First-principles data

## Au2KPSe4 (I222)
DFT-PBEsol results
volume per atom: 27 Å³ per atom

## TaIr5 (Cmmm), -0.75% biaxial strain in the (001) plane
DFT-r2SCAN results
volume per atom: 15 Å³ per atom

## Lu$_{4}$N$_{2}$S$_{2}$Se (C2/m)
DFT-PBEsol results
volume per atom: 20 Å³ per atom

## In6P2As3Sb (P3m1)
MS1 results
volume per atom: 29 Å³ per atom

## GaAl3P2Bi2 (R3m), -1.5% biaxial strain in the (0001) plane
DFT-PBEsol results
volume per atom: 25 Å³ per atom

## fluorite-type NiSi$_{2}$, +1.5% equibiaxial strain in (110)
DFT (LDA) results
volume per atom: 13 Å³ per atom
experiment: unstrained NiSi2 (Fm-3m): volume 13.17 Å³/atom (diffraction)

## VRbN$_{2}$ (Fd$\bar{3}$m)
N12-SX results
volume per atom: 17 Å³ per atom

## MgCN2 (R-3m)
SOGGA results
volume per atom: 11 Å³ per atom

## VInO$_{4}$ (I4$_{1}$/amd)
DFT-HSE06 results
volume per atom: 12 Å³ per atom
experiment: VInO4 (Cmcm): volume 13.53 Å³/atom (diffraction)

## AgBaO$_{4}$ (P$\bar{1}$)
DFT-r2SCAN results
volume per atom: 16 Å³ per atom

## Y2O3 (R-3c)
DFT-r2SCAN results
volume per atom: 15 Å³ per atom
experiment: Y2O3 (Ia-3): volume 14.89 Å³/atom (diffraction)

## MoBaO$_{4}$ (I4$_{1}$/amd)
PET-OMAD-S (machine-learned potential) results
volume per atom: 19 Å³ per atom
experiment: MoBaO4 (I41/a): volume 16.67 Å³/atom (298 K, diffraction)

## Al$_{3}$BP$_{4}$ (R3m)
DFT-PBEsol results
volume per atom: 18 Å³ per atom

## Mo$_{2}$WSe$_{2}$Te$_{4}$ (P3m1), +2% equibiaxial strain in (0001)
r2SCAN+rVV10 results
volume per atom: 25 Å³ per atom

## Ag$_{2}$ZnMg$_{3}$ (P4/mmm)
DFT-PBEsol results
volume per atom: 18 Å³ per atom

## Ga$_{2}$Al$_{3}$PAs$_{4}$ (Imm2), at 1 GPa
DFT-r2SCAN results
volume per atom: 22 Å³ per atom